First-principles data

compound & space group & system & theory & result & measured \\
\hline
Bi2OS2 & P4/nmm & temperature: 300, carriers: electrons, doping: 19 & strained cells' stresses (r2SCAN+rVV10) & P-wave modulus M as provided to AMSET 113 GPa & - \\
Hf9Re4As & P63/mmc & (11-20) surface & DFT (r2SCAN) & surface energy 2.1 J m-2 & - \\
beta-TeO3 & - & - & hybrid DFT (HSE06) & computed energy band gap 2.9 eV & band gap 3.25 eV (VF3-type rhombohedral (phase I, beta-TeO3), powder) \\
HfSiTe3 & Pnma, No. 62 & - & r2SCAN+rVV10 & ρ_calc 6.28 g/cm³; energy relative to competing phases 164 meV atom⁻¹; cohesive energy per atom 4.26 eV atom⁻¹ & - \\